MgCdSe2 (P-4m2), +1.5% biaxial strain in the (100) plane / TASK / computed lowest direct band-gap energy E_dir 2.852 eV
orthorhombic ZnCdS2 (Pmc2_1) / PBEsol / computed lowest direct band-gap energy E_dir 1.450 eV
tetragonal InTlK2Cl8 (I-4), at 1 GPa / r2SCAN+D3(BJ)-ATM / computed lowest direct band-gap energy E_dir 3.055 eV
orthorhombic Al3InP4 (Amm2) / M11 / computed lowest direct band-gap energy E_dir 6.280 eV
tetragonal scandium arsenate (I4_1/a) / GW (G0W0 from HSE06) / computed lowest direct band-gap energy E_dir 7.171 eV
orthorhombic AgLaBaS3 (Cmcm), -1.5% uniaxial strain along [001] / DD-RSH-CAM / computed lowest direct band-gap energy E_dir 3.439 eV
GaB2NP2 (P3m1) / HSE06 / computed lowest direct band-gap energy E_dir 2.018 eV
rhombohedral LaK2RbCl6 (R3) / rev-vdW-DF2 / computed lowest direct band-gap energy E_dir 4.650 eV
ScCuSeTe (R-3m) / evGW@r2SCAN / computed lowest direct band-gap energy E_dir 2.612 eV
monoclinic AlBiS3 (P2_1/m) / HSE06 / computed lowest direct band-gap energy E_dir 2.194 eV
Sc2InN3 (P-3m1) / WC / computed lowest direct band-gap energy E_dir 2.033 eV
Al5C3N (P63mc), +1% uniaxial strain along [11-20], other dimensions held / LDA / computed lowest direct band-gap energy E_dir 1.512 eV
tetragonal Sn2CsF5 (I4/mmm) / r²SCAN / computed lowest direct band-gap energy E_dir 3.491 eV
rock-salt CdS (Fm-3m), +2% biaxial strain in the (001) plane, other dimensions held / GW (G0W0 from HSE06) / computed lowest direct band-gap energy E_dir 2.600 eV; vs observed: unstrained CdS (P63mc): band gap 2.5 eV (298 K)
orthorhombic Hf2PbSrO6 (Imm2), -2% uniaxial strain along [001] / HSE06 / computed lowest direct band-gap energy E_dir 4.802 eV
orthorhombic AlInAsSb (Pmm2) / HSE06 / computed lowest direct band-gap energy E_dir 0.808 eV
rhombohedral Cd3Be2Se5 (R3m), on the lattice of Be2Zn3Se5 / DD-r2SCANH / computed lowest direct band-gap energy E_dir 2.746 eV
YScAl2N4 (C2/m), +2.4% biaxial strain in the (010) plane / HSE06 / computed lowest direct band-gap energy E_dir 2.521 eV
rhombohedral GaInN2 (R3m), at 8 GPa / PBEsol / computed lowest direct band-gap energy E_dir 0.367 eV; vs observed: In0.5Ga0.5N (alloy, wurtzite, P63mc): band gap 1.75 eV (film, 295 K, optical absorption)
trigonal ZnPbTe2 (P3m1) / MVS / computed lowest direct band-gap energy E_dir 1.239 eV
rhombohedral AlBAs2 (R3m), at 5 GPa / HSE06 / computed lowest direct band-gap energy E_dir 1.481 eV
chalcopyrite BeGeN2 / HSE06 / computed lowest direct band-gap energy E_dir 4.528 eV; vs observed: BeGeN2 (Pmc21): band gap 4.9 eV (powder, diffuse reflectance)
tetragonal TiSi4C5 (I-4) / HSE06 / computed lowest direct band-gap energy E_dir 2.729 eV
monoclinic SnCdAg2STe3 (Cm), -2% uniaxial strain along [010] / r²SCAN / computed lowest direct band-gap energy E_dir 0.227 eV
cubic TiZrBa2O6 (Fm-3m), -0.75% uniaxial strain along [111] / GLLB-SC / computed lowest direct band-gap energy E_dir 4.660 eV
monoclinic Ge3HfO8 (P2/m) / r²SCAN / computed lowest direct band-gap energy E_dir 2.253 eV
trigonal B3PAsSb (P3m1), at 2 GPa / evGW@r2SCAN / computed lowest direct band-gap energy E_dir 2.468 eV
monoclinic arsenic dioxide (C2/c) / DD-RSH-CAM / computed lowest direct band-gap energy E_dir 4.287 eV
trigonal Zn2MgS2Se (P3m1), +1% biaxial strain in the (0001) plane / PBEsol / computed lowest direct band-gap energy E_dir 1.712 eV
trigonal SnHf2S2Se4 (P3m1) / optB86b-vdW / computed lowest direct band-gap energy E_dir 1.202 eV
orthorhombic Zn3CaO4 (Amm2) / M08-SO / computed lowest direct band-gap energy E_dir 5.297 eV
tetragonal cesium tellurate (I4/mmm) / r²SCAN (remark: doubtful: two programs disagree under PBEsol) / computed lowest direct band-gap energy E_dir 2.380 eV